Within r2SCAN+rVV10, a random alloy of Sn0.75Ge0.25Se [Pnma] is found to have a mean atomic volume of 26.4 A^3/atom.
A random alloy of Ca0.5Y0.5B6 [Pm-3m] was studied in DFT-r2SCAN, where its mean atomic volume equals 9.9 A^3/atom.
Within r2SCAN+rVV10, a random alloy of ZrO0.061Se1.939 [P-3m1] (remark: The cell didn't keep the structure that is given, since its atoms moved up to 0.9 Å from their sites, so its values are those of a distorted form) is found to have a mean atomic volume of 25.4 A^3/atom.
Within r2SCAN+rVV10, a random alloy of Ba0.514Pb0.486Se [Fm-3m] is found to have a mean atomic volume of 32.6 A^3/atom.
A random alloy of Y5Ir1.5Rh0.5In4 [Pbam] was studied in DFT-r2SCAN, where its mean atomic volume equals 24.1 A^3/atom.
Within DFT-r2SCAN, B1 Ba3 O3 P1 [P63/mmc] is found to have a mean atomic volume of 22.4 A^3/atom. In experiments on it, the volume is 22.13 Å³/atom (diffraction).
A random alloy of Mo0.375Ga0.625P [F-43m] was studied in DFT-r2SCAN (remark: The cell didn't keep the structure that is given, since its atoms lie 0.36 Å (rms) from their sites, so its values are those of a distorted form), where its mean atomic volume equals 19.8 A^3/atom.
C2H5CuO4P [P21/c] was studied in r2SCAN+rVV10, where its mean atomic volume equals 10.0 A^3/atom. Measurements on C2H5CuO4P (P21/c) find a volume of 10.53 Å³/atom (296 K, diffraction).
BaSe2F10 [C2/c] was studied in r2SCAN+rVV10, where its mean atomic volume equals 13.9 A^3/atom.
Within DFT-r2SCAN, tarapacaite (K2CrO4) is found to have a mean atomic volume of 16.5 A^3/atom. As measured, it has a volume of 16.84 Å³/atom (diffraction).
Within DFT-r2SCAN, a random alloy of GaP0.031N0.969 [F-43m] is found to have a mean atomic volume of 11.6 A^3/atom.
Within r2SCAN+rVV10, Pt3 Rh1 Se8 [R-3m] is found to have a mean atomic volume of 21.8 A^3/atom.
Within DFT-r2SCAN, Bi3IrO7 [Cmcm] is found to have a mean atomic volume of 14.0 A^3/atom.
Within DFT-r2SCAN, WC-type ZrSe [P-6m2] is found to have a mean atomic volume of 20.1 A^3/atom.
ordered Hf0.25Zr0.75N [R-3m] was studied in DFT-r2SCAN, where its mean atomic volume equals 11.9 A^3/atom.
Ge1 O6 Se2 [P21/c] was studied in DFT-r2SCAN, where its mean atomic volume equals 14.2 A^3/atom.
Within DFT-r2SCAN, a random alloy of Ta1.5Zr1.5AlC2 [P63/mmc] is found to have a mean atomic volume of 14.5 A^3/atom.
Ni3S4 [Fd-3m] was studied in DFT-r2SCAN, where its mean atomic volume equals 14.9 A^3/atom. In experiments on it, the volume is 15.10 Å³/atom (diffraction).
Within r2SCAN+U, a random alloy of Zn0.75Ni0.25CO3 [R-3c] is found to have a mean atomic volume of 9.3 A^3/atom.
A random alloy of PtSeS [P-3m1] was studied in r2SCAN+rVV10, where its mean atomic volume equals 20.1 A^3/atom.
A random alloy of Ir0.25Pd0.75F4 [Fdd2] was studied in DFT-r2SCAN, where its mean atomic volume equals 12.6 A^3/atom.
Au1 Bi1 S2 [Pm] was studied in r2SCAN+rVV10, where its mean atomic volume equals 24.4 A^3/atom.
NpS2I2 [C2/m] was studied in r2SCAN+rVV10, where its mean atomic volume equals 34.5 A^3/atom.
A random alloy of Zn0.629Pb0.371Se [F-43m] was studied in DFT-r2SCAN (remark: The cell didn't keep the structure that is given, since its atoms moved up to 1.5 Å from their sites and it was strained by 8%, so its values are those of a distorted form), where its mean atomic volume equals 26.7 A^3/atom.